Computed values

Compound, Symmetry, Case, Functional, Compression modulus [GPa], lab value
B₃As₂Sb, P3m1, -, PBEsol, 125, -
C15 Rh₂La, Fd3̄m, fixed LaPt₂ cell, PET-MAD-S 1.6 (machine-learned potential), 102, -
CdPb₃Se₄, R3̄m, -, PBEsol, 58, -
AlInO₃, R3m, "(0001) biaxial strain, ε = +1.2%", PBEsol, 186, -
LaSe, Fm3̄m, fixed LaS cell, r2SCAN, 116, "unstrained LaSe (Fm-3m): bulk modulus 74 GPa (powder, synchrotron X-ray diffraction in a diamond anvil cell)"
Ga₂PSb, P3m1, -, PBEsol, 63, -
Mg₄K₄Sb₃P, I4mm, -, PBEsol, 24, -
face-centered cubic Li, -, -, PET-OMAD-S (machine-learned potential), 13, Li (Im-3m): bulk modulus 11.5 GPa (compressibility)
K₄Cl₃F, Pm3̄m, -, PBE, 18, -
hexagonal Li₃P, P6₃/mmc, -, PBEsol, 42, "bulk modulus 30 GPa (hexagonal Na3As-type, powder, 300 K, XRD pressure-volume data)"
L21 InCu₂Sc, -, -, PET-OMAD-S (machine-learned potential), 101, -
rock-salt KBr, Fm3̄m, -, PBE, 14, "bulk modulus 14.8 GPa (rocksalt, 293 K)"
LiNaH₂, P4/mmm, -, PBEsol, 29, -
half-Heusler ZnLiP, -, under 3 GPa, PBEsol, 83, -
Mo₂TiTa, P2/m, -, EAM (force field), 196, -
Na, Im-3m, at 2 GPa, PBEsol, 15, "Na (Im-3m) at ambient pressure: bulk modulus 6.3 GPa (299 K, direct isothermal compression)"